First-principles data

- Na$_{4}$H$_{4}$TeS$_{3}$ (Cm): BLYP+D3 ΔE$_{f}$ -0.73 eV/atom
- Ca$_{6}$HfO$_{8}$ (Fm-3m): HSE06+BSE RI at 589 nm (incl. excitons) 1.940
- WMo2S4Te2 (Cm), +2% uniaxial strain along [010], other dimensions held: HSE06+D3(BJ) computed electronic band gap 1.16 eV
- Ca$_{3}$Zn$_{2}$Ga (P4/mmm), -1% biaxial strain in the (100) plane: r2SCAN meta-GGA DOS near E$_{F}$ (about ±0.2 eV) 0.479 states/eV per atom, E$_{strain}$ 1.131 meV atom⁻¹, average of the two in-plane principal stresses (tension taken as positive) -0.661 GPa
- Ba2Sr2In3GaAl4 (I4mm): HSE06 hybrid DFT DOS near E$_{F}$ (about ±0.4 eV) 0.235 states/eV per atom, alloy formation enthalpy from the P4mm parent compounds BaSrGa$_{2}$Al$_{2}$ and BaSrIn$_{2}$Al$_{2}$ 7.347 meV atom⁻¹
- VGeAs (I4mm), on the lattice of NbGeAs: HSE06 hybrid DFT computed electronic band gap 0.00 eV
- ordered InSbS$_{1.5}$Se$_{1.5}$ (R3m), -2% biaxial strain in the (0001) plane: r2SCAN+D3(BJ) volume per atom 24.3 Å³/atom
- Zn3Al (C2/m): HISS minimum optical phonon frequency ω$_{min}$ at the Γ point (imaginary modes negative) 80.85 cm-1
- NaAgF$_{6}$ (R-3), -1% uniaxial strain along [1-100]: r2SCAN meta-GGA average lateral strain 0.343 %
- RhBiS (P213): DFT (PBEsol) bulk modulus B 129 GPa
- ordered TaGe$_{0.5}$Si$_{1.5}$ (P4mm): HSE06 hybrid DFT volume per atom 14.9 Å³/atom
- GaBiS$_{2}$ (P2/c): r2SCAN meta-GGA mass per unit volume 6.282 g/cm³, avg. NN distance r$_{NN}$ 2.526 Å, cell parameter a 8.477 Å, length of lattice vector b 3.566 Å, cell length c 6.174 Å, lattice angle β of the conventional cell 103.8 degrees
- AgCuNi$_{2}$O$_{4}$ (P-6m2): PET-OMat-S (machine-learned potential) bulk modulus B 126 GPa
- IrGe (P2$_{1}$3): rMS-RPBEl ΔE$_{f}$ -0.19 eV/atom; vs measured: IrGe (Pnma): formation enthalpy = -66.21 kJ/mol, or -0.3431 eV/atom (direct synthesis calorimetry)
- Al$_{3}$P$_{2}$As (I-4m2): PET-MAD-S 1.6 (machine-learned potential) ΔE$_{f}$ -0.69 eV/atom
- B-Ta$_{2}$O$_{5}$, -1.5% biaxial strain in the (001) plane, other dimensions held: r2SCAN meta-GGA minimum optical phonon frequency ω$_{min}$ at the Γ point (imaginary modes negative) 84.02 cm-1, orientationally averaged electronic relative permittivity ε$_{r}$,∞ 5.160, direction-averaged n(0) 2.272; vs measured: unstrained Ta2O5 (phase not stated): electronic permittivity = 4.8, refractive index = 2.28 (at 400 nm)
- TaMnIrAl (F-43m): HSE06 hybrid DFT (remark: without LO-TO splitting) maximum zone-center phonon frequency (no LO-TO splitting) 322 cm-1
- SrLaIr$_{4}$ (F-43m): r2SCAN meta-GGA computed electronic band gap 0.00 eV
- Sn$_{3}$Si$_{2}$Ge (Cm): HSE06 hybrid DFT volume per atom 27.5 Å³/atom
- CuInTe$_{2}$ (I-42d): SCAN+rVV10 volume per atom 29.5 Å³/atom; vs measured: volume = 29.33 Å³/atom (diffraction)
- ScTaO$_{4}$ (I4$_{1}$/amd): PET-OMAD-S (machine-learned potential) minimum optical phonon frequency ω$_{min}$ at the Γ point (imaginary modes negative) -96.09 cm-1
- Cu$_{2}$NiCo (P4/mmm): PET-OMat-S (machine-learned potential) highest Gamma-point phonon wavenumber of the calculated cell 281.2 cm-1
- ordered ZnSnSb$_{0.5}$P$_{1.5}$ (C2): DFT (PBEsol) ΔE$_{f}$ -0.12 eV/atom
- AgAl$_{2}$Se$_{3}$I (Cm): r2SCAN+D4 (remark: doubtful: it includes the strain energy of another functional's geometry) ΔE$_{f}$ -0.84 eV/atom
- ordered MgGa$_{1.5}$Al$_{0.5}$O$_{4}$ (R3m), -1.5% biaxial strain in the (0001) plane: DD-r2SCANH computed electronic band gap 6.78 eV
- YHf$_{2}$B$_{6}$ (P6/mmm): WC DOS near E$_{F}$ (about ±0.2 eV) 0.164 states/eV per atom
- TaP (Cmcm): DFT (PBEsol) computed electronic band gap 0.00 eV; vs measured: TaP (I41md): band gap = 0 eV (metallic, no gap)
- La$_{2}$RuAg (P2$_{1}$/m): DFT (PBEsol) DOS near E$_{F}$ (about ±0.4 eV) 0.626 states/eV per atom, shear modulus (VRH average) 16.73 GPa, VRH-averaged elastic modulus E 45.53 GPa, highest Gamma-point phonon wavenumber of the calculated cell 148.5 cm-1, Hill-averaged Poisson ratio 0.361, polycrystalline longitudinal sound velocity 3.094 km s⁻¹
- ordered AgGaSe$_{0.5}$S$_{0.5}$Te (C2), -0.5% biaxial strain in the (001) plane: HSE06 hybrid DFT computed electronic band gap 1.47 eV
- La$_{2}$NiPd$_{3}$As$_{4}$ (C222): r2SCAN meta-GGA volume per atom 19.0 Å³/atom
- ZrAuF$_{6}$ (P-1): r2SCAN+D3(BJ) (remark: without LO-TO splitting) maximum zone-center phonon frequency (no LO-TO splitting) 608 cm-1
- VP (P-6m2): OFR2 DOS near E$_{F}$ (about ±0.4 eV) 0.486 states/eV per atom